Q: What does DFT (LDA) give for a (100) surface slab of ordered Sn$_{0.5}$Ge$_{0.5}$O$_2$ (about 10 Å thick ({110} on the underlying tetragonal axes), with Te for the outermost O) (remark: doubtful)?
A: The density of states N(E) averaged over approximately E$_F$ ± 0.2 eV is 0.124 states/eV per atom.

Measurements on GeSe (Pnma) find a work function of 5.27 eV (photoemission).
Q: What does DFT (LDA) give for a sheet of rhombohedral GeSe [R3m] (5 layers) (remark: doubtful)?
A: The electron work function is 5.4 eV.

Task: estimate the DFT-PBE result for the (110) surface plane of NbP (niobium phosphide) [I4$_1$md, #109] (3.5 Å film) (remark: doubtful: it includes the strain energy of another functional's geometry).
Answer: surface formation energy 2.1 J/m^2

Task: estimate the DFT (LDA) result for MgCdSe2 [Cm].
Answer: V/N 27 Å³/atom

Task: estimate the AM05 result for the V$_{\mathrm{Si}}^{0}$ defect (site 2 of 3) in ordered Si$_{0.5}$Ge$_{0.125}$Sn$_{0.375}$ [P2, #3] (32-atom cell).
Answer: density of states N(E) averaged over approximately E$_F$ ± 0.4 eV 0.213 states/eV per atom

Q: What does DFT (r2SCAN) give for B2 CoAl [Pm-3m]?
A: The V/N is 11 Å³/atom.

Task: estimate the DFT (LDA) result for the (010) surface plane of cotunnite (lead chloride) [Pnma, #62] (4.5 Å film).
Answer: E$_{vac}$ − E$_{VBM}$ 7.4 eV

Task: estimate the DFT-PBE result for GeSi5 [P3m1].
Answer: V/N 21 Å³/atom

Task: estimate the MACE-MPA-0 (machine-learned potential) result for Cs$_2$AgInBr$_5$Cl [I4mm, #107].
Answer: formation energy per atom -1.3 eV/atom

Q: What does rigid-ion Morse (force field) give for ordered Mg$_{0.8}$Zn$_{0.2}$O(001) [Immm, #71] (7.5 Å film)?
A: The surface formation energy is 2.0 J/m^2.

Task: estimate the DFT-PBE result for a neutral Ge interstitial in wurtzite GeC [P63mc] (48-atom cell, Ge-rich).
Answer: defect formation enthalpy ΔH$_f$ 10.7 eV

Q: What does DFT-PBE give for GaAl$_3$P$_2$Sb$_2$(11-20) [R3m, #160] (6.2 Å film)?
A: The electron affinity χ is 4.9 eV.

Task: estimate the DFT (r2SCAN) result for YSc$_3$InN$_5$(110) [I4mm, #107] (9.2 Å film).
Answer: surface formation energy 1.1 J/m^2

Q: What does DFT (r2SCAN) give for the (001) surface of beta-FeB [Pnma] (7.9 Å film) (remark: doubtful: it includes the strain energy of another functional's geometry)?
A: The surface formation energy is 2.4 J/m^2.

Q: What does DFT (r2SCAN) give for the (110) surface plane of ZrSiO$_4$ (zirconium silicate) [F-43m, #216] (5.8 Å film)?
A: The E$_{vac}$ − E$_{VBM}$ is 5.5 eV.

Q: What does PBE+D3(BJ) give for TaSnS2Se2 [Pm]?
A: The formation energy per atom is -0.7 eV/atom.

Task: estimate the PBEsol+U+D3 result for the (100) surface plane of LaCuOS (lanthanum copper oxysulfide) [P4/nmm, #129] (8.0 Å film).
Answer: electron affinity χ 2.3 eV

Q: What does DFT-PBE give for the (11-20) surface of Pb3C2Ge [P3m1] (8.0 Å film)?
A: The E$_{vac}$ − E$_{VBM}$ is 4.2 eV.

Task: estimate the PET-OMAD-S (machine-learned potential) result for ordered Si$_{0.875}$Ge$_{0.125}$ [P-43m, #215].
Answer: highest Gamma-point phonon wavenumber of the calculated cell 494.4 1/cm and alloy formation energy referenced to the Fd-3m phases of germanium and silicon 4.167 meV/atom

Task: estimate the DFT-PBEsol result for ferroelectric lithium tantalate(11-20) [R3c, #161] (10.3 Å film).
Answer: electron affinity χ 3.4 eV

Task: estimate the DFT-PBEsol result for the In$_{\mathrm{Al}}^{0}$ defect in In$_2$GaAlP$_4$ [I-4, #82] (32-atom cell).
Answer: mean radial shift ⟨Δr⟩ of the defect's first neighbours (negative if inward) 0.134 Å and maximum host-atom displacement Δr$_{max}$ 0.136 Å

Task: estimate the revPBE result for the (001) surface plane of InBi (indium bismuthide) [P4/nmm, #129] (9.8 Å film).
Answer: electron work function 4.3 eV

Task: estimate the DFT-PBE result for a 2D slab of ordered CrBr$_{1.5}$Cl$_{1.5}$ (remark: doubtful).
Answer: E$_{vac}$ − E$_{VBM}$ 6.3 eV

Q: What does DFT-PBEsol give for rocksalt hafnium carbide(001) (11.5 Å film)?
A: The density of states N(E) averaged over approximately E$_F$ ± 0.2 eV is 0.149 states/eV per atom.

Task: estimate the r2SCAN+D3(BJ) result for the V$_{\mathrm{I}}^{0}$ defect in SbTe$_2$I [Pmma, #51] (32-atom cell) (remark: doubtful).
Answer: density of states N(E) averaged over approximately E$_F$ ± 0.4 eV 0.356 states/eV per atom

Task: estimate the PET-OMat-S (machine-learned potential) result for Hg$_2$PBr(11-20) [R3m, #160] (4.3 Å film).
Answer: surface formation energy 0.0 J/m^2

Q: What does r2SCAN+D3(BJ) give for the V$_{\mathrm{B}}^{0}$ defect in w-boron arsenide (36-atom cell) (remark: doubtful)?
A: The net spin magnetisation per cell is 1.065 μ_B.

Task: estimate the DFT-PBEsol result for TiGeSi [C2/c, #15].
Answer: V/N 15 Å³/atom

Task: estimate the PBE+D3(BJ) result for the N$_{\mathrm{O}}$ defect (next to 1 Cd and 3 Zn) in ordered Cd$_{0.5}$Zn$_{0.5}$O [P3m1, #156] (1 in 18).
Answer: net spin magnetisation per cell 0.916 μ_B and largest local magnetic moment (spin contribution) 0.410 μ_B

Q: What does DFT-PBEsol give for the (110) surface plane of Co (cobalt) [Fm-3m, #225] (6.1 Å film)?
A: The magnetic moment per atom is 1.7 μ_B/atom.

Q: What does DFT-PBEsol give for K substituting for Ba (12-fold site) in Ba3SrNb2O9 [P-3m1] (1 in 6) (remark: doubtful)?
A: The substitution energy E$_{sub}$ is 4.4 eV.

Experiment gives Mg0.5Zn0.5O (alloy) a band gap of 4.5 eV (film, metastable solid solution).
Task: estimate the HSE06@PBE result for ordered Mg$_{0.5}$Zn$_{0.5}$O(110) [P4/mmm, #123] (10.6 Å film).
Answer: calculated electronic band gap 3.0 eV